First-principles data

TiPd2In (space group Fm-3m) by r2SCAN+rVV10 => density of states within about 0.2 eV of the Fermi energy 0.807 states/eV per atom, avg. Fermi velocity v_F 3.198 10⁵ m/s
BiLi₂LuTe₄ (space group P2/m) by DFT-PBEsol => m_h* (harmonic average over directions) 0.260 m_e, Voigt–Reuss–Hill shear modulus 21.59 GPa, modulus of elasticity (Hill average) 53.79 GPa, ν_VRH 0.245, longitudinal acoustic velocity (polycrystalline average) 3.064 km s⁻¹
Sr₂NH (strontium nitride hydride) (space group P-3m1) by evGW0@PBEsol => computed energy band gap 2.72 eV
AsIn₇N₂P₄ (space group R3m) by DFT (r2SCAN) => lowest zone-center optical phonon frequency (negative if imaginary) 29.11 cm^-1
PbO2 (space group I41/amd), -3% biaxial strain in the (100) plane by PET-MAD-S 1.6 (machine-learned potential) => strain energy 20.38 meV atom⁻¹, ⟨σ_∥⟩ (tension positive) -7.280 GPa
ScZrRhCu (space group F-43m), +2.25% biaxial strain in the (001) plane by HISS => computed energy band gap 0.00 eV
InLaSe₂ (space group P2₁/m) by DFT (r2SCAN) (remark: without LO-TO splitting) => highest phonon wavenumber at q = 0 (without LO–TO splitting) 193 cm^-1
Ba₂S₄Sn (space group Ama2) by DFT (r2SCAN) => density ρ 4.028 g cm⁻³, average nearest-neighbor distance 2.587 Å, cell length a 10.41 Å, cell parameter along the b axis 10.85 Å, c-axis lattice parameter 7.620 Å, mean Sn-site bond distance (CN = 4) 2.410 Å; vs lab value: Ba2S4Sn (α, monoclinic, P21/c): density = 4.24 g/cm³ (X-ray diffraction)
NiSiO3 (space group R-3), -0.75% uniaxial strain along [0001] by hybrid DFT (HSE06) => computed energy band gap 5.09 eV
CaO₃SSr₃ (space group Pm-3m) by DFT (r2SCAN) (remark: doubtful: the cell and its end members may not have kept one structure) => mixing enthalpy with respect to Pm-3m Sr₃CaO₄ and Pm-3m Sr₃CaS₄ 284.0 meV atom⁻¹
ordered Sc₀.₂₅In₀.₅Al₀.₂₅N (space group R3m) by PET-MAD-S 1.6+D3(BJ) (machine-learned potential) => average volume per atom 11.0 Å³ per atom
Au₂CdSiTe₄ (space group I-42m) by hybrid DFT (HSE06) => average volume per atom 30.9 Å³ per atom
AgAuCu₂ (space group I4/mmm) by PET-MAD-S 1.6 (machine-learned potential) (remark: without LO-TO splitting) => highest phonon wavenumber at q = 0 (without LO–TO splitting) 194 cm^-1
As₂CaGe (space group I-42d) by DFT (r2SCAN) => m_h* (harmonic average over directions) 0.279 m_e
AlP (aluminum phosphide) (space group P4₂/mnm), with the lattice vectors of AlAs by hybrid DFT (HSE06) => lowest zone-center optical phonon frequency (negative if imaginary) 83.87 cm^-1
Au₃RhV₄ (space group I4/mmm) by optPBE-vdW => density of states within about 0.2 eV of the Fermi energy 1.016 states/eV per atom
NiPtRu₂ (space group Pmmm) by SG4 => average volume per atom 13.1 Å³ per atom
ordered Ba₀.₅Ca₀.₅WO₄ (space group I-4) by vdW-DF3-opt2 (remark: doubtful) => m_h* (harmonic average over directions) 2.386 m_e
Rh₂Ru₇ (space group P-31m) by MACE-MPA-0 (machine-learned potential) => bulk elastic modulus 322 GPa
C₆Cs₂N₆RuZn (space group Fm-3m) by MACE-MPA-0 (machine-learned potential) => average volume per atom 19.6 Å³ per atom
AsOYZn (space group R-3m) by hybrid DFT (HSE06) => computed direct band gap 1.558 eV; vs lab value: AsOYZn (P4/nmm): band gap = 1.9 eV (optical)
C₂GeInTi₄ (space group P-6m2) by OFR2 => density of states within about 0.2 eV of the Fermi energy 0.413 states/eV per atom
In4As2NP (space group Cm), +1% uniaxial strain along [001] by HISS+SOC => strain energy 0.794 meV atom⁻¹, uniaxial stress (tension positive) 0.994 GPa
CdTe₃Zn₂ (space group P3m1) by DFT-PBEsol => lowest zone-center optical phonon frequency (negative if imaginary) 21.71 cm^-1, lattice thermal conductivity at 300 K, averaged over x, y and z 4.726 W/m-K, lattice thermal conductivity perpendicular to the c axis at 300 K 5.181 W/m-K, direction-averaged lattice contribution to the thermal conductivity at 300 K with every element isotopically pure 4.840 W/m-K
Cl₂HgO₂Sn₂ (space group C2/m) by HISS => computed direct band gap 3.211 eV
AlAsHNa (space group P6₃mc) by PET-MAD-S 1.6 (machine-learned potential) => ΔE_f -0.54 eV/atom
CSbTa₂ (space group P6₃/mmc) by DFT (r2SCAN) => density ρ 13.04 g cm⁻³, average nearest-neighbor distance 2.390 Å, cell length a 3.384 Å, c-axis lattice parameter 12.73 Å, mean Ta-site bond distance (CN = 3) 2.228 Å
Te2Se (space group Pnnm) by HSEsol => computed energy band gap 0.65 eV
CaOSrTe (space group P6₃mc) by DFT-PBEsol (remark: without LO-TO splitting) => highest phonon wavenumber at q = 0 (without LO–TO splitting) 547 cm^-1
AlPt₃ (space group Pm-3m) by hybrid DFT (HSE06) => ΔE_f -0.84 eV/atom; vs lab value: AlPt3 (P4/mbm): formation enthalpy = -280 kJ/mol (quoted from the de Boer 1988 and Pretorius 1991 compilations)
AsB₃PSb (space group P3m1), P = 2 GPa by PET-MAD-S 1.6 (machine-learned potential) (remark: without LO-TO splitting) => highest phonon wavenumber at q = 0 (without LO–TO splitting) 803 cm^-1
CoCu₂ (space group C2/m) by DFT-PBEsol (remark: without LO-TO splitting) => highest phonon wavenumber at q = 0 (without LO–TO splitting) 284 cm^-1